hcp Tc
functional: GGA-PBE
a-axis lattice constant: 2.752 angstrom
unit cell dimension c: 4.402 angstrom
expt.: a = 2.735, c = 4.388 Å (hcp)

V2MnO4 [Fd-3m]
functional: r2SCAN0
a-axis lattice constant: 8.496 angstrom
expt.: a = 8.521 Å (powder XRD)

gillespite (FeBaSi4O10)
functional: BLYP
a-axis lattice constant: 7.627 angstrom
unit cell dimension c: 16.668 angstrom
expt.: a = 7.495, c = 16.05 Å (gillespite, X-ray diffraction)

RuO2 [P42/mnm]
functional: rev-vdW-DF2
a-axis lattice constant: 4.493 angstrom
unit cell dimension c: 3.118 angstrom
expt.: a = 4.51, c = 3.11 Å (tetragonal)

Ga3Rh [P42/mnm]
functional: r2SCANh
a-axis lattice constant: 6.470 angstrom
unit cell dimension c: 6.536 angstrom
expt.: a = 6.481, c = 6.527 Å (powder XRD)

Rh2FeSn [I4/mmm]
functional: BLYP
a-axis lattice constant: 4.225 angstrom
unit cell dimension c: 7.192 angstrom
expt.: a = 4.15, c = 6.912 Å (tetragonally distorted Heusler, 293 K)

B2 RhHo
functional: SCAN
a-axis lattice constant: 3.362 angstrom
expt.: a = 3.377 Å (CsCl type, 298 K)

L12 Fe3Pt [Pm-3m]
functional: B3LYP
a-axis lattice constant: 3.816 angstrom
expt.: a = 3.727 Å

Laves phase Bi2Rb
functional: r2SCAN+rVV10
a-axis lattice constant: 9.554 angstrom
expt.: a = 9.609 Å (C15)

Ti5Si3 [P63/mcm]
functional: GGA-PBE
a-axis lattice constant: 7.470 angstrom
unit cell dimension c: 5.128 angstrom
expt.: a = 7.47, c = 5.16 Å (D8_8, Mn5Si3 type)

AuCu3-type Pd3Y
functional: r2SCAN0
a-axis lattice constant: 4.080 angstrom
expt.: a = 4.074 Å (AuCu3 I type (L1_2))

potassium red bronze (Mo3KO9)
functional: r2SCAN+rVV10
a-axis lattice constant: 14.118 angstrom
unit-cell edge length b: 7.659 angstrom
unit cell dimension c: 6.361 angstrom
β: 92.35 °

cotunnite-type CaH2 [Pnma]
functional: revTPSS
a-axis lattice constant: 5.860 angstrom
unit-cell edge length b: 3.546 angstrom
unit cell dimension c: 6.740 angstrom
expt.: a = 5.945, b = 3.592, c = 6.805 Å (powder X-ray diffraction, on the paper's own axes)

VCsO3 [Pbcm]
functional: GGA-PBE
remark: it relaxed far from the starting structure
a-axis lattice constant: 5.952 angstrom
unit-cell edge length b: 13.405 angstrom
unit cell dimension c: 5.743 angstrom
expt.: a = 5.393, b = 12.249, c = 5.786 Å (diffraction, on the paper's own axes)

spinel Sc2CdS4
functional: RPBE
a-axis lattice constant: 10.942 angstrom
expt.: a = 10.733 Å (spinel)

SiB6 [Pm-3m]
functional: HSE06+D3
remark: D3 may have made this false
a-axis lattice constant: 4.083 angstrom
expt.: a = 4.13 Å (diffraction)

Heusler MnCo2Ge
functional: GGA-PBEsol
a-axis lattice constant: 5.653 angstrom
expt.: a = 5.749 Å

AlB2-type ZrB2 [P6/mmm]
functional: r2SCAN+D4
a-axis lattice constant: 3.161 angstrom
unit cell dimension c: 3.534 angstrom
expt.: a = 3.169, c = 3.53 Å

Sn2ZnK2Se6 [P4/ncc]
functional: optB86b-vdW
a-axis lattice constant: 8.155 angstrom
unit cell dimension c: 19.657 angstrom
expt.: a = 8.151, c = 19.57 Å (293 K, diffraction)

double perovskite FeNaCs2Cl6 [Fm-3m]
functional: rVV10
a-axis lattice constant: 10.307 angstrom
expt.: a = 10.34 Å (300 K, diffraction)

calcite-type ZnCO3
functional: r²SCAN
a-axis lattice constant: 4.651 angstrom
unit cell dimension c: 14.962 angstrom
expt.: a = 4.652, c = 15.025 Å (calcite type)

Yb [Fm-3m]
functional: vdW-DF3-opt2
a-axis lattice constant: 5.088 angstrom
expt.: a = 5.46 Å (fcc, 298 K)

cristobalite-like BPO4
functional: optB86b-vdW
a-axis lattice constant: 4.324 angstrom
unit cell dimension c: 6.691 angstrom
expt.: a = 4.341, c = 6.653 Å (H0_7)

Na [Im-3m]
functional: PBE0
a-axis lattice constant: 4.224 angstrom
expt.: a = 4.22 Å (bcc)